Relaxed structures from a DFT study of interstitial Fe in HfSiO4 (I41/amd)

They can include metastable forms and reference structures, such as a clean host or a free molecule. Learned potentials proposed many of the starting structures, and made any amorphous part.

A periodic cell (FeHf42O168Si42, charge +2, atomic moments summing to 3.9 μB), relaxed in r2SCAN:
253
Lattice="-13.1625 0 5.9708 -6.5812 -13.1625 0 3.2906 3.2906 14.927" pbc="T T T"
O -4.508 -8.232 0.341
Si -3.291 -4.922 0.743
O -6.676 -10.261 1.128
O -6.863 -12.711 1.184
O -9.863 -12.729 1.823
O -3.288 -6.137 1.825
O -3.298 -3.708 1.826
Si -6.734 -11.421 2.232
Si -6.584 -4.92 2.246
Hf -3.334 -1.644 2.249
O -5.364 -8.233 2.646
O -1.22 -1.689 2.637
O -7.798 -8.222 2.658
O -5.38 -1.633 2.659
O -11.95 -11.52 3.313
O -7.799 -4.926 3.326
O -5.366 -4.93 3.324
O -7.82 -11.428 3.394
Hf -9.904 -11.505 3.744
Si -6.576 -8.229 3.733
Hf -9.872 -4.941 3.735
Hf -3.294 -4.924 3.736
Si -6.597 -1.644 3.736
O -9.884 -9.444 4.146
O -9.876 -7.01 4.147
O -3.295 -7.001 4.143
O -3.293 -2.852 4.141
O -3.277 -0.421 4.141
O -9.903 -2.853 4.163
O -13.153 -9.452 4.807
O -6.54 -9.468 4.792
O -13.164 -7.024 4.807
O -6.58 -7.02 4.818
O -6.578 -2.859 4.817
O -6.596 -0.427 4.816
O -0.021 -0.402 4.786
Hf -13.133 -11.514 5.21
Si -9.874 -8.228 5.226
Hf -13.166 -4.976 5.206
Hf -6.577 -4.94 5.227
Si -9.857 -1.635 5.228
Si -3.275 -1.638 5.223
Hf -6.62 -11.515 5.282
O -11.088 -11.523 5.641
O -15.217 -11.43 5.562
O -11.095 -4.941 5.643
O -8.656 -4.941 5.639
O -4.504 -4.933 5.638
O -2.072 -4.927 5.634
O -8.664 -11.522 5.665
O -17.708 -11.655 5.889
O -15.237 -8.227 6.298
O -11.088 -8.232 6.307
O -8.65 -8.241 6.297
O -4.512 -8.213 6.31
O -8.651 -1.692 6.32
O -11.105 -1.569 6.312
O -4.491 -1.636 6.299
O -2.055 -1.644 6.296
Si -9.881 -11.524 6.736
Si -16.303 -11.423 6.724
Hf -13.16 -8.236 6.718
Hf -6.581 -8.216 6.723
Si -9.872 -4.966 6.712
Si -3.287 -4.933 6.718
Hf -13.318 -1.761 6.667
Hf -6.537 -1.654 6.709
O -13.169 -10.311 7.13
O -6.582 -10.307 7.131
O -13.165 -6.166 7.124
O -6.582 -6.151 7.131
O -13.162 -3.744 7.128
O -6.571 -3.719 7.131
O -6.592 0.425 7.133
O 0.006 0.434 7.131
Fe -11.519 0.115 7.464
O -16.36 -10.263 7.828
O -9.88 -10.306 7.805
O -9.869 -6.169 7.799
O -3.289 -6.149 7.8
O -9.873 -3.745 7.797
O -3.283 -3.716 7.796
O -9.592 0.45 7.772
O -3.292 0.42 7.804
Si -13.142 -11.522 8.215
Hf -16.448 -8.181 8.214
Hf -9.873 -8.241 8.209
Hf -3.293 -8.218 8.212
Si -13.163 -4.964 8.214
Si -6.577 -4.936 8.213
Hf -3.263 -1.65 8.215
Si -0.001 1.645 8.222
Hf -9.715 -1.762 8.26
O -14.379 -8.221 8.624
O -11.947 -8.235 8.622
O -7.797 -8.23 8.62
O -5.363 -8.225 8.627
O -7.73 -1.677 8.635
O -11.929 -1.569 8.616
O -5.325 -1.642 8.621
O -1.197 -1.645 8.618
O -18.491 -11.655 9.038
O -14.347 -11.502 9.319
O -11.931 -11.523 9.292
O -14.379 -4.938 9.288
O -11.94 -4.942 9.282
O -7.798 -4.93 9.287
O -5.362 -4.939 9.293
O -1.218 1.643 9.293
O 1.215 1.649 9.296
Hf -16.373 -11.474 9.741
Si -13.162 -8.227 9.703
Si -6.583 -8.226 9.703
Hf -9.866 -4.975 9.717
Hf -3.288 -4.931 9.702
Si -13.177 -1.634 9.7
Si -6.514 -1.648 9.722
Si 0.016 -1.644 9.701
Hf -3.287 1.638 9.711
O -9.873 -9.45 10.116
O -16.465 -9.432 10.128
O -9.875 -7.021 10.115
O -3.266 -7.007 10.129
O -9.837 -2.864 10.117
O -3.278 -2.861 10.117
O -9.846 -0.432 10.084
O -3.274 -0.431 10.12
O -13.165 -9.441 10.786
O -6.583 -9.441 10.785
O -13.162 -7.007 10.779
O -6.586 -7.01 10.784
O -13.131 -2.853 10.764
O -6.548 -2.862 10.793
O -6.558 -0.424 10.784
O 0.012 -0.428 10.78
Si -16.46 -8.208 11.203
Si -9.882 -8.237 11.195
Si -3.269 -8.225 11.203
Hf -13.161 -4.941 11.193
Hf -6.576 -4.936 11.198
Si -9.858 -1.633 11.195
Si -3.281 -1.647 11.199
Hf -0.009 1.645 11.195
Hf -6.559 1.651 11.21
O -17.676 -11.517 11.554
O -15.249 -11.507 11.609
O -11.084 -4.934 11.599
O -8.655 -4.942 11.605
O -4.504 -4.93 11.609
O -2.069 -4.924 11.604
O -4.506 1.645 11.609
O -2.077 1.649 11.611
O 2.067 1.659 11.613
O -15.242 -8.218 12.276
O -11.097 -8.228 12.272
O -8.666 -8.227 12.274
O -4.5 -8.221 12.275
O -11.086 -1.631 12.254
O -8.645 -1.63 12.272
O -4.498 -1.641 12.279
O -2.067 -1.646 12.28
Si -16.481 -11.511 12.681
Hf -13.167 -8.222 12.683
Hf -6.61 -8.219 12.674
Si -9.871 -4.932 12.686
Si -3.285 -4.918 12.681
Hf -13.151 -1.653 12.691
Hf -0.002 -1.65 12.685
Hf -6.569 -1.644 12.696
Si -3.293 1.649 12.691
O -13.171 -10.298 13.102
O -6.604 -10.295 13.101
O -13.163 -6.148 13.095
O -6.583 -6.148 13.098
O -13.156 -3.718 13.091
O -6.585 -3.716 13.101
O -6.589 0.434 13.101
O -0.03 0.428 13.092
O -16.483 -10.295 13.76
O -9.888 -10.296 13.766
O -9.877 -6.147 13.765
O -3.28 -6.142 13.756
O -9.871 -3.711 13.759
O -3.286 -3.711 13.771
O -9.897 0.434 13.756
O -3.299 0.434 13.77
Hf -3.374 -8.183 14.143
Hf -9.883 -8.222 14.172
Si -13.16 -4.933 14.177
Si -6.584 -4.931 14.18
Hf -9.862 -1.642 14.178
Hf -3.288 -1.631 14.181
Si -6.597 1.648 14.182
Si -0.065 1.644 14.164
O -14.384 -8.228 14.587
O -11.95 -8.225 14.589
O -7.817 -8.226 14.59
O -5.4 -8.207 14.565
O -11.935 -1.644 14.585
O -7.795 -1.637 14.596
O -5.363 -1.638 14.598
O -1.216 -1.64 14.593
O 1.15 1.617 15.249
O -14.375 -4.933 15.258
O -11.946 -4.933 15.258
O -7.798 -4.934 15.261
O -5.367 -4.924 15.259
O -7.813 1.647 15.264
O -5.385 1.648 15.267
O -1.255 1.654 15.264
Si -13.168 -8.227 15.659
Si -6.606 -8.222 15.668
Hf -9.872 -4.932 15.667
Hf -3.298 -4.887 15.669
Si -6.58 -1.64 15.677
Hf -9.88 1.649 15.674
Hf -3.318 1.65 15.671
O -16.433 -9.442 16.098
O -9.874 -9.444 16.078
O -9.866 -7.005 16.076
O -9.87 -2.858 16.082
O -3.291 -2.845 16.092
O -9.869 -0.422 16.087
O -3.295 -0.416 16.092
O -13.172 -9.438 16.752
O -13.166 -7.017 16.751
O -6.579 -7.011 16.752
O -13.154 -2.861 16.751
O -6.581 -2.855 16.759
O -6.586 -0.425 16.763
Si -9.866 -8.224 17.145
Hf -13.165 -4.926 17.157
Hf -6.585 -4.928 17.164
Si -9.871 -1.644 17.162
Hf -6.592 1.638 17.164
O -11.096 -4.951 17.581
O -8.658 -4.937 17.573
O -4.526 1.646 17.589
O -8.657 1.659 17.598
O -11.083 -8.23 18.217
O -11.087 -1.653 18.245
O -8.659 -1.644 18.25
O -15.235 -8.231 18.3
Hf -13.127 -8.224 18.6
Si -9.873 -4.947 18.651
Si -9.882 1.657 18.66
O -13.206 -6.179 19.091
O -13.163 -3.73 19.066
O -6.56 2.888 19.097
O -9.905 0.425 19.736
O -9.896 2.857 19.771
Si -13.169 -4.94 20.15
O -11.943 -1.636 20.564

A periodic cell (FeHf42O168Si42, charge +4, atomic moments summing to 3.8 μB), relaxed in r2SCAN:
253
Lattice="-13.1625 0 5.9708 -6.5812 -13.1625 0 3.2906 3.2906 14.927" pbc="T T T"
O -4.541 -8.051 0.404
Si -3.292 -4.91 0.744
O -6.71 -10.263 1.109
O -6.659 -12.73 1.166
O -9.853 -12.728 1.82
O -3.293 -3.681 1.803
O -3.286 -6.094 1.862
Si -6.712 -11.403 2.217
Si -6.594 -4.911 2.247
Hf -3.343 -1.634 2.248
O -1.192 -1.643 2.606
O -7.818 -8.225 2.66
O -5.385 -8.246 2.66
O -5.388 -1.635 2.652
O -11.951 -11.526 3.313
O -7.809 -4.922 3.328
O -5.373 -4.928 3.321
O -7.774 -11.473 3.382
Hf -9.908 -11.509 3.735
Si -6.599 -8.237 3.739
Hf -9.879 -4.96 3.74
Hf -3.298 -4.905 3.74
Si -6.607 -1.657 3.725
O -9.891 -9.456 4.14
O -9.892 -7.024 4.144
O -3.286 -2.84 4.123
O -3.276 -0.417 4.133
O -3.303 -7.001 4.158
O -9.943 -2.873 4.195
O -13.227 -9.471 4.807
O -6.557 -9.489 4.784
O -13.187 -7.041 4.79
O -6.597 -7.029 4.824
O -6.588 -2.865 4.813
O -6.605 -0.44 4.805
O 0.006 -0.365 4.78
Hf -13.153 -11.544 5.217
Si -9.883 -8.242 5.223
Hf -13.164 -5 5.189
Hf -6.585 -4.943 5.224
Si -9.853 -1.635 5.228
Si -3.269 -1.634 5.215
Hf -6.656 -11.503 5.341
O -15.243 -11.658 5.581
O -11.107 -11.528 5.632
O -11.105 -4.972 5.637
O -8.666 -4.96 5.639
O -4.509 -4.927 5.628
O -2.076 -4.915 5.62
O -8.689 -11.521 5.657
O -17.78 -11.668 5.931
Si -16.408 -10.772 6.219
O -8.66 -8.256 6.295
O -11.103 -8.247 6.296
O -4.524 -8.235 6.3
O -15.242 -8.094 6.338
O -8.672 -1.701 6.334
O -4.488 -1.642 6.287
O -2.045 -1.639 6.279
O -11.123 -1.421 6.303
Hf -13.333 -1.786 6.639
Si -9.907 -11.532 6.732
Hf -13.158 -8.236 6.723
Hf -6.591 -8.205 6.727
Si -9.884 -4.996 6.707
Si -3.291 -4.932 6.706
Hf -6.529 -1.661 6.697
O -13.214 -10.323 7.11
O -6.603 -10.299 7.144
O -13.162 -6.164 7.112
O -6.586 -6.149 7.13
O -13.146 -3.737 7.126
O -6.582 -3.719 7.126
O -6.571 0.405 7.128
O -0.01 0.445 7.141
Fe -11.378 0.248 7.394
O -16.372 -10.194 7.699
O -9.899 -10.317 7.8
O -9.874 -6.189 7.802
O -3.297 -6.151 7.785
O -9.911 -3.762 7.781
O -3.29 -3.718 7.788
O -9.746 0.312 7.841
O -3.307 0.413 7.799
Si -13.163 -11.534 8.195
Si -6.598 -11.508 8.237
Hf -9.878 -8.261 8.208
Hf -3.301 -8.224 8.2
Si -13.16 -4.968 8.206
Si -6.586 -4.933 8.21
Hf -3.261 -1.653 8.208
Hf -16.459 -8.121 8.263
Hf -9.685 -1.832 8.319
O -14.385 -8.221 8.629
O -11.956 -8.247 8.612
O -7.803 -8.225 8.617
O -5.367 -8.216 8.624
O -7.722 -1.677 8.642
O -5.319 -1.654 8.615
O -1.199 -1.627 8.603
O -11.901 -1.445 8.567
O -18.395 -11.667 8.881
O -14.387 -11.534 9.274
O -11.961 -11.514 9.286
O -11.938 -4.951 9.273
O -14.378 -4.927 9.276
O -7.808 -4.923 9.283
O -5.37 -4.938 9.29
O -1.233 1.647 9.301
O 1.203 1.656 9.297
Hf -16.36 -11.484 9.731
Si -13.165 -8.233 9.701
Si -6.588 -8.217 9.697
Hf -9.869 -5.011 9.723
Hf -3.309 -4.938 9.681
Si -13.151 -1.579 9.675
Si -6.497 -1.649 9.725
Si 0.012 -1.594 9.68
Hf -3.305 1.628 9.708
O -9.882 -9.464 10.112
O -16.47 -9.441 10.098
O -9.885 -7.04 10.115
O -3.261 -7.008 10.115
O -9.842 -2.883 10.134
O -3.264 -2.875 10.118
O -9.82 -0.439 10.125
O -3.278 -0.441 10.116
O -13.093 -2.821 10.71
O -13.177 -9.449 10.78
O -6.588 -9.431 10.78
O -13.16 -7.008 10.77
O -6.593 -7.005 10.782
O -6.54 -2.863 10.793
O -6.555 -0.423 10.78
O 0.005 -0.409 10.787
Si -9.893 -8.256 11.194
Si -16.469 -8.228 11.201
Si -3.261 -8.226 11.184
Hf -13.162 -4.928 11.157
Hf -6.573 -4.933 11.2
Si -3.277 -1.655 11.195
Si -9.849 -1.645 11.217
Hf -6.563 1.648 11.207
Hf -0.019 1.662 11.193
O -17.691 -11.513 11.525
O -15.261 -11.499 11.592
O -8.653 -4.958 11.601
O -2.027 -4.969 11.603
O -11.085 -4.943 11.59
O -4.482 -4.937 11.597
O -4.516 1.638 11.604
O -2.085 1.646 11.612
O 2.06 1.647 11.603
O -15.249 -8.238 12.27
O -11.105 -8.241 12.273
O -8.674 -8.236 12.27
O -4.499 -8.207 12.256
O -8.638 -1.655 12.287
O -2.059 -1.659 12.274
O -11.082 -1.64 12.262
O -4.492 -1.644 12.279
Si -16.497 -11.514 12.664
Hf -13.174 -8.216 12.67
Hf -6.628 -8.22 12.659
Si -9.872 -4.938 12.678
Si -3.261 -4.919 12.668
Hf -13.144 -1.639 12.672
Hf -6.567 -1.646 12.698
Hf -0.008 -1.629 12.684
Si -3.302 1.645 12.686
O -13.16 -3.697 13.043
O -13.176 -10.29 13.105
O -6.608 -10.296 13.09
O -6.572 -6.158 13.101
O -13.173 -6.137 13.059
O -6.586 -3.723 13.096
O -6.599 0.437 13.089
O -0.032 0.421 13.101
O -16.496 -10.302 13.748
O -9.909 0.431 13.739
O -9.904 -10.302 13.764
O -9.88 -6.151 13.76
O -3.246 -6.139 13.753
O -9.87 -3.718 13.753
O -3.287 -3.711 13.759
O -3.297 0.429 13.766
Hf -3.408 -8.173 14.088
Si -13.167 -4.914 14.114
Hf -9.889 -8.226 14.166
Si -6.589 -4.935 14.176
Hf -9.862 -1.647 14.179
Hf -3.297 -1.632 14.178
Si -6.604 1.648 14.172
Si -0.073 1.651 14.158
O -14.388 -8.179 14.589
O -11.954 -8.168 14.595
O -7.816 -8.226 14.582
O -5.389 -8.243 14.577
O -1.208 -1.676 14.582
O -11.939 -1.622 14.573
O -7.799 -1.645 14.602
O -5.368 -1.641 14.596
O -14.376 -4.904 15.21
O -11.957 -4.907 15.209
O 1.154 1.639 15.237
O -7.804 -4.94 15.258
O -5.376 -4.923 15.258
O -7.818 1.634 15.257
O -5.395 1.631 15.261
O -1.257 1.665 15.261
Hf -9.864 -4.942 15.648
Si -13.172 -8.173 15.654
Si -6.612 -8.224 15.663
Hf -3.333 -4.862 15.682
Si -6.583 -1.658 15.676
Hf -9.892 1.641 15.66
Hf -3.324 1.647 15.662
O -16.429 -9.445 16.085
O -9.879 -9.447 16.072
O -9.859 -7.009 16.068
O -9.891 -2.873 16.081
O -3.321 -2.836 16.093
O -9.874 -0.43 16.081
O -3.291 -0.415 16.086
O -13.162 -9.436 16.704
O -6.577 -7.016 16.749
O -13.155 -2.819 16.726
O -13.172 -6.994 16.817
O -6.587 -2.869 16.76
O -6.589 -0.445 16.769
Hf -13.169 -4.836 17.007
Si -9.852 -8.227 17.134
Hf -6.605 1.59 17.131
Hf -6.606 -4.934 17.168
Si -9.881 -1.653 17.154
O -11.15 -5.001 17.572
O -8.693 -4.957 17.57
O -4.542 1.632 17.583
O -8.661 1.654 17.584
O -11.084 -8.231 18.198
O -11.1 -1.664 18.237
O -8.671 -1.659 18.245
O -15.221 -8.241 18.286
Hf -13.095 -8.371 18.506
Si -9.917 -4.973 18.64
Si -9.888 1.653 18.644
O -13.174 -3.875 18.979
O -6.571 2.84 19.037
O -9.895 0.42 19.729
O -9.917 2.858 19.748
O -13.275 -6.457 19.771
Si -13.2 -4.845 20.246
O -11.951 -1.662 20.552

A periodic cell (FeHf42O168Si42, atomic moments summing to 2 μB), relaxed in r2SCAN with forces of up to 0.13 eV/Å left:
253
Lattice="-13.1625 0 5.9708 -6.5812 -13.1625 0 3.2906 3.2906 14.927" pbc="T T T"
O -4.51 -8.225 0.329
Si -3.29 -4.932 0.746
O -6.604 -10.265 1.143
O -6.802 -12.695 1.164
O -9.874 -12.727 1.825
O -3.289 -6.148 1.825
O -3.294 -3.716 1.825
Si -6.622 -11.453 2.242
Si -6.58 -4.927 2.241
Hf -3.297 -1.64 2.237
O -1.218 -1.669 2.65
O -7.799 -8.217 2.655
O -5.365 -8.219 2.651
O -5.366 -1.637 2.655
O -11.953 -11.516 3.32
O -7.809 -11.458 3.345
O -7.796 -4.932 3.319
O -5.363 -4.932 3.319
Hf -9.884 -11.511 3.738
Si -6.58 -8.22 3.732
Hf -9.869 -4.941 3.731
Hf -3.289 -4.931 3.73
Si -6.582 -1.641 3.735
O -9.879 -9.442 4.144
O -9.874 -7.011 4.147
O -3.293 -7.005 4.146
O -9.859 -2.869 4.135
O -3.291 -2.859 4.144
O -3.284 -0.426 4.142
O -13.168 -9.445 4.812
O -6.572 -9.437 4.812
O -13.163 -7.013 4.811
O -6.58 -7.006 4.813
O -6.573 -2.86 4.811
O -6.585 -0.427 4.817
O -0.01 -0.427 4.804
Hf -13.18 -11.516 5.231
Hf -6.588 -11.514 5.232
Si -9.876 -8.228 5.226
Hf -13.163 -4.946 5.222
Hf -6.578 -4.934 5.225
Si -9.851 -1.66 5.219
Si -3.284 -1.643 5.221
O -15.26 -11.498 5.625
O -11.096 -11.518 5.64
O -8.661 -11.519 5.643
O -17.678 -11.447 5.573
O -11.087 -4.94 5.639
O -8.653 -4.944 5.637
O -4.505 -4.933 5.636
O -2.072 -4.932 5.636
O -15.238 -8.224 6.303
O -11.092 -8.233 6.305
O -8.656 -8.232 6.302
O -4.509 -8.22 6.305
O -11.089 -1.709 6.282
O -8.64 -1.673 6.303
O -4.5 -1.642 6.301
O -2.068 -1.646 6.301
Si -16.47 -11.506 6.73
Si -9.879 -11.52 6.718
Hf -13.165 -8.233 6.718
Hf -6.584 -8.224 6.716
Si -9.869 -4.956 6.717
Si -3.288 -4.933 6.715
Hf -13.212 -1.69 6.683
Hf -6.566 -1.644 6.722
O -13.172 -10.303 7.133
O -6.582 -10.3 7.129
O -13.161 -6.167 7.132
O -6.582 -6.152 7.131
O -13.167 -3.745 7.12
O -6.571 -3.721 7.128
O -6.58 0.429 7.142
O 0.003 0.429 7.128
Fe -11.445 0.074 7.421
O -16.439 -10.285 7.812
O -9.872 -10.304 7.798
O -9.873 -6.173 7.794
O -3.289 -6.149 7.793
O -9.854 -3.756 7.812
O -3.285 -3.716 7.795
O -3.287 0.426 7.797
O -9.535 0.447 7.857
Si -13.152 -11.514 8.218
Hf -16.453 -8.222 8.211
Hf -9.876 -8.237 8.21
Hf -3.296 -8.222 8.204
Si -13.161 -4.95 8.21
Si -6.579 -4.936 8.21
Hf -9.793 -1.703 8.247
Hf -3.274 -1.643 8.209
Si 0.001 1.645 8.208
O -14.379 -8.226 8.627
O -11.947 -8.234 8.626
O -7.801 -8.228 8.621
O -5.37 -8.224 8.62
O -11.936 -1.662 8.638
O -7.74 -1.672 8.629
O -5.33 -1.644 8.63
O -1.206 -1.644 8.621
O -18.537 -11.521 9.283
O -14.338 -11.476 9.333
O -11.929 -11.517 9.289
O -14.377 -4.94 9.289
O -11.944 -4.941 9.289
O -7.793 -4.939 9.293
O -5.362 -4.933 9.288
O -1.215 1.646 9.288
O 1.217 1.646 9.286
Hf -16.407 -11.506 9.722
Si -13.162 -8.227 9.706
Si -6.585 -8.225 9.7
Hf -9.869 -4.95 9.707
Hf -3.29 -4.929 9.697
Si -13.172 -1.653 9.706
Si -6.539 -1.647 9.716
Si 0.008 -1.643 9.703
Hf -3.285 1.643 9.703
O -16.45 -9.438 10.123
O -9.872 -9.446 10.119
O -9.875 -7.015 10.117
O -3.3 -7.005 10.106
O -9.847 -2.876 10.137
O -3.279 -2.859 10.117
O -9.865 -0.434 10.132
O -3.276 -0.426 10.119
O -13.154 -9.437 10.793
O -6.585 -9.441 10.779
O -13.164 -7.008 10.783
O -6.585 -7.009 10.78
O -13.159 -2.865 10.787
O -6.556 -2.862 10.794
O -6.563 -0.426 10.788
O 0.006 -0.426 10.781
Hf -13.148 -11.511 11.204
Si -16.454 -8.219 11.197
Si -9.878 -8.23 11.197
Si -3.301 -8.223 11.181
Hf -13.161 -4.939 11.196
Hf -6.581 -4.934 11.196
Si -9.866 -1.649 11.208
Si -3.282 -1.643 11.196
Hf -0.003 1.648 11.192
O -17.668 -11.52 11.606
O -15.235 -11.514 11.617
O -11.088 -4.94 11.61
O -8.654 -4.944 11.612
O -4.508 -4.925 11.602
O -2.074 -4.929 11.603
O -4.503 1.648 11.61
O -2.074 1.65 11.61
O 2.07 1.656 11.602
O -15.238 -8.221 12.276
O -11.093 -8.225 12.278
O -8.662 -8.225 12.276
O -4.517 -8.219 12.265
O -11.086 -1.651 12.28
O -8.648 -1.644 12.285
O -4.498 -1.64 12.277
O -2.068 -1.641 12.277
Hf -13.165 -8.223 12.689
Hf -6.597 -8.221 12.684
Si -9.871 -4.937 12.69
Si -3.292 -4.92 12.679
Hf -13.158 -1.645 12.69
Hf -6.573 -1.644 12.693
Hf 0.002 -1.643 12.688
Si -9.877 1.645 12.691
Si -3.289 1.65 12.69
O -13.162 -10.299 13.106
O -6.594 -10.295 13.097
O -13.163 -6.151 13.102
O -6.586 -6.146 13.098
O -13.16 -3.718 13.102
O -6.582 -3.716 13.104
O -6.58 0.431 13.107
O -0.013 0.432 13.094
O -16.457 -10.299 13.767
O -9.879 -10.296 13.769
O -9.875 -6.152 13.771
O -3.305 -6.137 13.753
O -9.87 -3.72 13.768
O -3.288 -3.708 13.764
O -9.873 0.428 13.769
O -3.293 0.434 13.768
Hf -3.328 -8.198 14.143
Hf -9.88 -8.224 14.184
Si -13.162 -4.935 14.181
Si -6.584 -4.932 14.181
Hf -9.866 -1.647 14.186
Hf -3.286 -1.635 14.18
Si -6.585 1.647 14.185
Si -0.028 1.649 14.172
O -14.385 -8.227 14.594
O -11.953 -8.226 14.595
O -7.813 -8.225 14.595
O -5.393 -8.2 14.572
O -11.938 -1.645 14.595
O -7.794 -1.644 14.597
O -5.361 -1.642 14.595
O -1.216 -1.638 14.595
O -14.378 -4.935 15.259
O -11.946 -4.934 15.26
O -7.799 -4.935 15.261
O -5.367 -4.927 15.26
O -7.803 1.648 15.262
O -5.369 1.648 15.265
O 1.178 1.642 15.256
O -1.239 1.651 15.257
Si -13.169 -8.227 15.674
Si -6.594 -8.22 15.671
Hf -9.872 -4.935 15.676
Hf -3.292 -4.915 15.667
Si -6.578 -1.644 15.675
Hf -9.875 1.645 15.67
Hf -3.299 1.652 15.677
O -16.465 -9.441 16.077
O -9.881 -9.439 16.089
O -9.879 -7.007 16.089
O -9.867 -2.861 16.086
O -3.289 -2.851 16.086
O -9.87 -0.427 16.089
O -3.292 -0.42 16.089
O -13.168 -7.008 16.75
O -13.169 -9.443 16.754
O -6.587 -7.004 16.752
O -13.16 -2.859 16.752
O -6.579 -2.86 16.755
O -6.581 -0.427 16.752
Si -9.878 -8.223 17.169
Hf -13.161 -4.932 17.166
Hf -6.582 -4.934 17.168
Si -9.869 -1.646 17.166
Hf -6.582 1.646 17.167
O -11.088 -4.933 17.577
O -8.656 -4.937 17.58
O -8.657 1.647 17.578
O -4.509 1.651 17.584
O -15.249 -8.227 18.226
O -11.093 -8.226 18.248
O -11.087 -1.651 18.243
O -8.654 -1.646 18.247
Hf -13.168 -8.218 18.655
Si -9.873 -4.939 18.658
Si -9.877 1.651 18.652
O -13.158 -6.138 19.058
O -13.164 -3.712 19.072
O -6.583 2.86 19.08
O -9.898 0.423 19.72
O -9.875 2.865 19.735
Si -13.163 -4.93 20.149
O -11.947 -1.644 20.562
